{"compound": "AsNaTc", "space_group": "No. 129", "method": "r²SCAN+rVV10", "density [g/cm³]": 5.74, "energy above competing phases [meV/atom]": 37, "cohesive energy [eV/atom]": 3.96, "states at Fermi level [per eV per atom]": 0.36}
{"compound": "Br5Pb2Rb", "space_group": "No. 65", "method": "HSEsol", "theoretical least direct gap [eV]": 2.54, "theoretical band gap with spin-orbit coupling [eV]": 1.73, "density [g/cm³]": 4.89, "energy above competing phases [meV/atom]": 63, "experiment": "Br5Pb2Rb (I4/mcm): optical gap = 3.47 eV (polarized optical absorption edge); Br5Pb2Rb (tetragonal (NH4)Pb2Br5 type, I4/mcm): optical gap = 3.36 eV (powder, 300 K, diffuse reflectance UV-Vis)"}
{"compound": "K5NaP2", "space_group": "No. 187", "method": "r²SCAN+rVV10", "volume [Å³/atom]": 32.1}
{"compound": "AuF7V", "space_group": "No. 8", "method": "r²SCAN+U", "volume [Å³/atom]": 15.2}
{"compound": "AsISe", "space_group": "No. 14", "method": "r²SCAN+rVV10", "magnetic moment [μB/atom]": 0.00}
{"compound": "Na2NiO2", "space_group": "No. 36", "method": "r²SCAN+rVV10", "volume [Å³/atom]": 11.5, "experiment": "volume = 11.84 Å³/atom (diffraction)"}
{"compound": "KSb(BF4)F3", "space_group": "P3", "method": "DFT-PBE", "density [g/cm³]": 2.44, "energy above competing phases [meV/atom]": 34, "cohesive energy [eV/atom]": 4.50}
{"compound": "BaO6SrWZn", "space_group": "No. 216", "method": "DFT-HSE06", "theoretical band gap [eV]": 4.52, "experiment": "BaO6SrWZn (Fm-3m): band gap = 3.5 eV (powder, 295 K, diffuse reflectance)"}
{"compound": "CrVO3", "space_group": "R3c", "system": "start: r²SCAN", "method": "G0W0 from r²SCAN", "band gap by G0W0 from r2SCAN [eV]": 1.49, "least direct gap within one spin by G0W0 from r2SCAN [eV]": 1.51, "splitting of the conduction edge between the spins by G0W0 from r2SCAN [eV]": 0.00, "splitting of the valence edge between the spins by G0W0 from r2SCAN [eV]": 0.00}
{"compound": "Be2MgN2", "space_group": "No. 164", "method": "the RPA on formation and cohesion (on PBEsol's orbitals)", "formation energy by the RPA [eV per atom]": -1.18, "cohesive energy by the RPA [eV per atom]": 4.66}
{"compound": "La2Na8O10", "space_group": "No. 160", "method": "DFT-r2SCAN", "magnetic moment [μB/atom]": 0.00}
{"compound": "FMnO", "space_group": "No. 92", "method": "r²SCAN+U", "theoretical least direct gap [eV]": 0.61}
{"compound": "BeMn2Ni", "space_group": "No. 123", "method": "r²SCAN+rVV10", "magnetic moment [μB/atom]": 0.00}
{"compound": "F4Na4NiO", "space_group": "No. 160", "method": "r²SCAN+U", "magnetic moment [μB/atom]": 0.00}
{"compound": "Cr2VO6", "space_group": "Cm", "method": "r²SCAN+U", "volume [Å³/atom]": 9.7}
{"compound": "Li3Sb3U2", "space_group": "No. 193", "method": "DFT-PBE", "magnetic moment [μB/atom]": 0.67}